Simulation summary

| Compound | Symmetry | Case | experiment | Method | Remark | Result |
|---|---|---|---|---|---|---|
| Cu2AsBr(11-20) slab | P3m1, trigonal | t_film = 3.5 Å | - | PET-OMAD-S (machine-learned potential) | - | surface energy 0.29 J/m^2 |
| BiVO4 | P4/nbm, tetragonal | - | - | DFT (PBEsol) | - | calculated minimum direct energy gap 1.384 eV |
| Sn3Se5S | - | sheet | - | HSE06@PBE | - | calculated energy gap 1.52 eV |
| HfZrCN | R3m, rhombohedral | P_C, 1 out of 7 | - | DFT-LDA | - | substitution energy 1.07 eV |
| Ge2STe(010) slab | Cm, monoclinic | t_film = 6.0 Å | - | DFT (PBEsol) | - | electron affinity χ 4.23 eV |
| GeSi5 | Imm2 | (100) surface, 7.7 Å film, hydrogen-capped | - | DFT (PBEsol) | - | IP 4.67 eV |
| CuPt-ordered InGaSb2 | - | Sn_In, 1 out of 7 | - | DFT (PBEsol) | doubtful: it includes the strain energy of another functional's geometry | substitution energy 0.30 eV |
| Sr2HfZrO6 | P4/mbm | - | - | DFT (PBEsol) | - | ε(0) 40.5 |
| CdSnSi2O7 | C2 | - | - | r2SCAN meta-GGA | doubtful: it includes the strain energy of another functional's geometry | E_f -2.44 eV per atom |
| Li9PN2 | R-3m | - | - | DFT (PBEsol) | - | ε(0) 13.0 |
| NaPt3B | P6/mmm, hexagonal | Ga_Pt, 1 out of 18 | - | DFT (PBEsol) | - | near-Fermi-level density of states (DOS, window half-width ≈ 0.4 eV) 0.260 states/eV per atom |
| Na3CoF6 | Fm-3m, cubic | - | - | MS2 | - | calculated energy gap 0.00 eV |
| Cs2YAgCl6 | Fm-3m, cubic | - | - | HSE06 hybrid DFT | - | calculated largest gap near EF 5.556 eV; calculated E_LUMO − E_HOMO 5.556 eV |
| HfZrTiN3(010) slab | Imm2, orthorhombic | t_film = 4.5 Å | - | DFT (PBE) | - | surface energy 1.38 J/m^2 |
| Si7Ge | P-43m | - | - | r2SCAN meta-GGA | - | E_f 0.01 eV per atom |
| MoSTe | P3m1, trigonal | neutral Vac_Mo (site 2 of 4), calculated in a cell of 36 atoms | - | DFT-LDA | - | near-Fermi-level density of states (DOS, window half-width ≈ 0.4 eV) 0.282 states/eV per atom |
| MgSn | Pmmn | (100) surface, 10.6 Å film | - | DFT-LDA | - | surface energy 0.65 J/m^2 |
| TiTaGe2Si2 | F222, orthorhombic | - | - | DFT (PBEsol) | - | compression modulus 162 GPa |
| Nb3WSi8 | Immm, orthorhombic | neutral Vac_Nb (site 2 of 2), calculated in a cell of 36 atoms | - | DFT (PBE) | - | average nearest-neighbor outward relaxation at the defect site -0.041 angstrom; maximum atomic displacement in the host lattice 0.074 angstrom |
| rocksalt ScS | - | - | formation enthalpy -413 kJ/mol (powder, 298 K, mass-loss Knudsen effusion) | SevenNet-0 (machine-learned potential) | - | E_f -1.89 eV per atom |
| InS | - | sheet | - | DFT (PBE) | - | electron affinity χ 4.65 eV |
| 1T-PtSe2 | P-3m1 | sheet, 3 layers | - | r2SCAN meta-GGA | doubtful | work function Φ 4.84 eV |
| InAlPAs(11-20) slab | R3m, rhombohedral | t_film = 10.2 Å | - | DFT-LDA | - | IP 5.36 eV |
| GaAl2AsP2 | Imm2, orthorhombic | - | - | MACE-MPA-0+D3(BJ) (machine-learned potential) | - | compression modulus 93 GPa |